With DFT-HSE06, we obtain for monoclinic Sr3Cu4Al2 (space group C2/m) a density of states within about 0.2 eV of the Fermi energy of 0.411 states/eV per atom. With optPBE-vdW, we obtain for a neutral native B interstitial (B_i) in orthorhombic Ti2B3 (space group Cmcm) (supercell size: 50 atoms, chemical potential limit: B-rich) (remark: doubtful: it includes the strain energy of another functional's geometry) an E_form of 2.82 eV. Calculations on monoclinic ordered Bi3Te3.5S0.5 (space group Cm) with r2SCAN+D3(BJ) yield a calculated band gap of 0.00 eV. With r2SCAN+SOC, we obtain for a neutral missing Sc atom (v_Sc) (next to 3 Ag, 5 Ir and 6 Sc) in rhombohedral Sc4Ir3Ag (space group R-3m) (32-atom supercell, referenced to the pure elements) (remark: doubtful: it includes the strain energy of another functional's geometry) an E_form of 3.30 eV. With DFT-PBEsol, we obtain for a neutral Ga vacancy in Fe4Ir2GaGe (space group P-4m2) (32-atom cell) a density of states within about 0.4 eV of the Fermi energy of 0.697 states/eV per atom, a spin polarisation near the Fermi level of -21.21 %, a total spin magnetic moment of the cell of 40.23 μB and a largest on-site spin moment of 2.846 μB. Calculations on the (110) cubic K2MnH6 surface (space group Fm-3m) (5.7 Å thick film) with DFT (LDA) yield an electron affinity of 3.33 eV. Calculations on tetragonal HfTaSi (space group P4/mbm) with AM05 yield an average volume per atom of 16.8 Å³ per atom. Calculations on the (11-20) rhombohedral Hf6AlN surface (space group R-3) (4.1 Å thick film) with mBEEF (remark: doubtful: it includes the strain energy of another functional's geometry) yield a specific surface energy of 1.99 J m⁻². With DFT-HSE06, we obtain for a neutral missing Cd atom (v_Cd) (site 2 of 2) in hexagonal Cd2HgS3 (space group P63mc) (36 atoms/cell) (remark: doubtful) a total spin magnetic moment of the cell of 0.500 μB and a largest on-site spin moment of 0.057 μB. With r2SCAN+D3(BJ), we obtain for a neutral O vacancy in Al4CN2O (space group I-42m) (40-atom cell, from the pure elements) an E_form of 7.03 eV. Calculations on cubic PtBiSb (space group P213) with DFT-HSE06 yield a density of states within about 0.4 eV of the Fermi energy of 0.190 states/eV per atom. With DFT-HSE06, we obtain for a neutral Se vacancy (site 1 of 2) in RbCrSe2 (space group R3m) (28-atom cell) (remark: doubtful) a calculated largest energy gap near the Fermi level of 0.834 eV. Calculations on a N-for-O substitution (N_O) (site 3 of 3) in monoclinic Ag9Ge2O8I (space group C2/m) (1-in-16 replacement) with DFT-r2SCAN yield a cell parameter a of 17.47 Å, a b of 6.904 Å, a unit-cell parameter c of 5.721 Å, a mean nearest-neighbor distance dNN of the dopant site of 1.817 Å and a per-atom volume change ΔV/V0 of 0.125 %. Calculations on the (001) orthorhombic HfTi2GeO8 surface (space group Immm) (9.8 Å thick film) with BEEF-vdW (remark: doubtful: it includes the strain energy of another functional's geometry) yield a specific surface energy of 0.81 J m⁻². With r2SCAN-L, we obtain for anticotunnite Mg2Si a density of states within about 0.4 eV of the Fermi energy of 0.182 states/eV per atom. With DFT-HSE06, we obtain for a neutral H interstitial (H_i) in tetragonal Ca4Sb2S (space group I-42d) (28 atoms/cell) a calculated largest energy gap near the Fermi level of 1.668 eV and a calculated ε(lowest unoccupied) − ε(highest occupied) of 0.000 eV. Calculations on Zr8SeS3 (space group Imm2) with DFT-PBEsol yield an enthalpy of formation of -1.10 eV/atom. Calculations on the (110) tetragonal Co2ZnGe surface (space group P4/mmm) (6.0 Å thick film) with r2SCAN+rVV10 yield a specific surface energy of 1.78 J m⁻². Calculations on a W-for-Cu substitution (W_Cu) in chalcopyrite-type CuPN2 (1-in-8 replacement) with AM05 (remark: doubtful) yield a total spin magnetic moment of the cell of 0.094 μB and a largest on-site spin moment of 0.067 μB. Calculations on rhombohedral ordered Hf0.25Zr0.25Ti0.5N (space group R-3m) with PBEsol+DMFT yield a largest paramagnetic-state d-shell local moment at long times of 0.114 μB, a max. d-shell μ_inst of 1.431 μB and a m*/m_band of 1.144. Calculations on the (100) monoclinic ZnSeF surface (space group C2) (13.6 Å thick film) with DFT-HSE06 yield an ionization potential (IP) of 6.27 eV. Calculations on a neutral O interstitial (O_i) in cubic HfS2 (space group Fd-3m) (supercell size: 24 atoms, chemical potential limit: S-rich) with DFT-HSE06 (remark: doubtful: it includes the strain energy of another functional's geometry) yield an E_form of -0.71 eV. With vdW-DF3-opt2, we obtain for a Hf-for-Pt substitution (Hf_Pt) in tetragonal Pt2Si (1-in-16 replacement) a density of states within about 0.4 eV of the Fermi energy of 0.386 states/eV per atom. Calculations on trigonal Nb5Mo4 (space group P-3m1) with r2SCAN+SOC (remark: doubtful: it includes the strain energy of another functional's geometry) yield an enthalpy of formation of -0.13 eV/atom. Calculations on the (101) tetragonal Zr4AuGe surface (space group P4/mcc) (4.2 Å thick film) with DFT-PBEsol yield a specific surface energy of 1.78 J m⁻². With DFT-HSE06, we obtain for orthorhombic Ca2Pt2Ge (space group Fdd2) (remark: doubtful: it includes the strain energy of another functional's geometry) an enthalpy of formation of -1.03 eV/atom. With HSE12s, we obtain for the (11-20) rhombohedral LaFe2Si surface (space group R3m) (7.8 Å thick film) (remark: doubtful: it includes the strain energy of another functional's geometry) a specific surface energy of 1.06 J m⁻². Calculations on orthorhombic Te (space group P212121) with PET-OMAD-S (machine-learned potential) yield an average volume per atom of 34.3 Å³ per atom. Experimentally, Te (P3221) has a volume of 33.77 Å³/atom (diffraction). Calculations on Tl3OAt (space group P63/mmc) with DFT-PBEsol yield an average volume per atom of 28.5 Å³ per atom. With MACE-MPA-0 (machine-learned potential), we obtain for Cl substituting for Se (next to 3 Cd and 1 Hg) in Cd3HgSe2Te2 (space group Pm) (1 in 8) a ΔE_sub of -0.44 eV. Calculations on hexagonal Mg2RuSn (space group P63/mmc) with MACE-MPA-0 (machine-learned potential) yield an average volume per atom of 19.8 Å³ per atom. With DFT-PBEsol, we obtain for Pd6Au5In (space group Immm) a B0 of 180 GPa.